Calculated properties

According to PBE+D3(BJ), α-TeI in P1̄, no. 2 has a calculated direct gap E_g,dir of 0.547 eV. When it is measured, the optical gap is 1.32 eV (α, single crystal, 300 K, allowed transition, optical absorption).

According to PBE0@PBE, the (010) surface of GeSi2N4 in P21/m (6.0 Å film) has a calculated direct gap E_g,dir of 3.559 eV.

At the DFT (PBEsol) level, hexagonal Na₃P shows a calculated direct gap E_g,dir of 0.438 eV.

According to HSE06@PBE, a 2D slab of monoclinic Nb₂O₅ in P2₁/m, no. 11 (1L) has a calculated direct gap E_g,dir of 4.843 eV. Measurements on bulk Nb2O5 (orthorhombic T-phase, Pbam) find a band gap of 3.42 eV (powder, UV-vis spectroscopy).